Computed values

Compound & Symmetry & Case & Functional & Remark & Result & observed \\
\hline
Pd (palladium) & #229 & - & WC & - & density of states N(E) averaged over approximately E$_{F}$ ± 0.2 eV 1.253 states/eV per atom; Fermi-surface average of v$_{F}$ 4.874 10⁵ m/s & - \\
Sc$_{4}$SeTe$_{2}$ & #166 & +1% biaxial strain in the (11-20) plane & BEEF-vdW & - & density of states N(E) averaged over approximately E$_{F}$ ± 0.2 eV 1.052 states/eV per atom & - \\
Ti$_{2}$HfMoC$_{4}$ & #12 & +1.5% biaxial strain in the (001) plane & optB86b-vdW & - & density of states N(E) averaged over approximately E$_{F}$ ± 0.2 eV 0.345 states/eV per atom & - \\
NbWS3Se & R3m & - & rMS-RPBEl & - & density of states N(E) averaged over approximately E$_{F}$ ± 0.2 eV 0.449 states/eV per atom & - \\
β-dimolybdenum nitride & - & +2.4% uniaxial strain along [110] & DFT (PBEsol) & - & density of states N(E) averaged over approximately E$_{F}$ ± 0.2 eV 0.684 states/eV per atom; strain energy E$_{s}$ 8.129 meV atom⁻¹; σ$_{uniaxial}$ (tensile > 0) 9.270 GPa & - \\
D019 MoCo$_{3}$ & #194 & - & TM & - & density of states N(E) averaged over approximately E$_{F}$ ± 0.2 eV 0.656 states/eV per atom; electron spin polarization in an energy window around E$_{F}$ -10.68 %; max. atomic spin moment m$_{s}$ 0.425 Bohr magnetons & - \\
RhCo3Ni2 & Amm2 & - & optB88-vdW & - & density of states N(E) averaged over approximately E$_{F}$ ± 0.2 eV 0.945 states/eV per atom; electron spin polarization in an energy window around E$_{F}$ -52.76 %; max. atomic spin moment m$_{s}$ 1.722 Bohr magnetons & - \\
Au (gold) & - & +1.5% biaxial strain in the (111) plane & MVS & - & density of states N(E) averaged over approximately E$_{F}$ ± 0.2 eV 0.258 states/eV per atom; Fermi-surface average of v$_{F}$ 14.83 10⁵ m/s & - \\
ordered Nb$_{2}$In$_{0.5}$Al$_{0.5}$C & #187 & - & optB88-vdW & - & density of states N(E) averaged over approximately E$_{F}$ ± 0.2 eV 0.464 states/eV per atom & - \\
VMo2Se6 & P-31m & - & BEEF-vdW & - & density of states N(E) averaged over approximately E$_{F}$ ± 0.2 eV 0.349 states/eV per atom & - \\
corundum-type vanadium(III) oxide & #167 & +1.12% shear strain between [0001] and [11-20] & optB88-vdW & - & density of states N(E) averaged over approximately E$_{F}$ ± 0.2 eV 0.886 states/eV per atom; electron spin polarization in an energy window around E$_{F}$ 71.85 %; max. atomic spin moment m$_{s}$ 1.822 Bohr magnetons & unstrained V2O3 (R-3c): ordered moment 1.2 μB (for V) \\
Hf$_{5}$C$_{4}$N & #71 & - & HISS & - & density of states N(E) averaged over approximately E$_{F}$ ± 0.2 eV 0.103 states/eV per atom & - \\
Hf$_{3}$B$_{4}$ & #71 & - & HSEsol & - & density of states N(E) averaged over approximately E$_{F}$ ± 0.2 eV 0.206 states/eV per atom & - \\
ErZrBi & #129 & - & MS-B86bl & doubtful & density of states N(E) averaged over approximately E$_{F}$ ± 0.2 eV 2.181 states/eV per atom & - \\
Au$_{3}$Bi & #59 & - & HISS & - & density of states N(E) averaged over approximately E$_{F}$ ± 0.2 eV 0.294 states/eV per atom & - \\
body-centered cubic vanadium & - & +2% biaxial strain in the (111) plane & HSE06 hybrid DFT & - & density of states N(E) averaged over approximately E$_{F}$ ± 0.2 eV 1.114 states/eV per atom; Fermi-surface average of v$_{F}$ 5.626 10⁵ m/s; strain energy E$_{s}$ -16.88 meV atom⁻¹; average in-plane stress (tensile positive) -8.163 GPa & - \\
InScPt$_{2}$Ga$_{2}$ & #164 & at 5 GPa & r2SCAN meta-GGA & - & density of states N(E) averaged over approximately E$_{F}$ ± 0.2 eV 0.393 states/eV per atom & - \\
Ca$_{2}$Cu$_{3}$PdGe$_{2}$P$_{2}$ & #5 & +2.4% biaxial strain in the (001) plane & BEEF-vdW & - & density of states N(E) averaged over approximately E$_{F}$ ± 0.2 eV 0.260 states/eV per atom & - \\
NdPd2Ge2 & I4/mmm & - & HSE06 hybrid DFT & - & density of states N(E) averaged over approximately E$_{F}$ ± 0.2 eV 1.109 states/eV per atom; electron spin polarization in an energy window around E$_{F}$ 54.50 %; max. atomic spin moment m$_{s}$ 3.491 Bohr magnetons & - \\
ScCoGa$_{5}$ & #123 & - & DFT (PBEsol) & - & density of states N(E) averaged over approximately E$_{F}$ ± 0.2 eV 0.286 states/eV per atom & - \\
TiNbSe$_{2}$Te$_{2}$ & #156 & - & BEEF-vdW & - & density of states N(E) averaged over approximately E$_{F}$ ± 0.2 eV 0.639 states/eV per atom & - \\
Sc2Pd4ZnIn & R-3m & +1.5% biaxial strain in the (11-20) plane, other dimensions held & DFT (PBEsol) & - & density of states N(E) averaged over approximately E$_{F}$ ± 0.2 eV 0.549 states/eV per atom; strain energy E$_{s}$ 6.499 meV atom⁻¹; average in-plane stress (tensile positive) 4.237 GPa & - \\
CuAu-type NiPt & - & +3% shear strain between [001] and [100] & r²SCAN+SOC & - & density of states N(E) averaged over approximately E$_{F}$ ± 0.2 eV 1.035 states/eV per atom; max. atomic spin moment m$_{s}$ 0.887 Bohr magnetons; largest absolute orbital contribution to an atom's magnetic moment 0.096 Bohr magnetons & unstrained Ni0.5Pt0.5 (alloy, Fm-3m): ordered moment 0.28 μB (for Ni, magnetic diffuse neutron scattering) \\
Ta$_{5}$Ti$_{3}$ & #229 & - & r²SCAN-L & - & density of states N(E) averaged over approximately E$_{F}$ ± 0.2 eV 1.808 states/eV per atom & - \\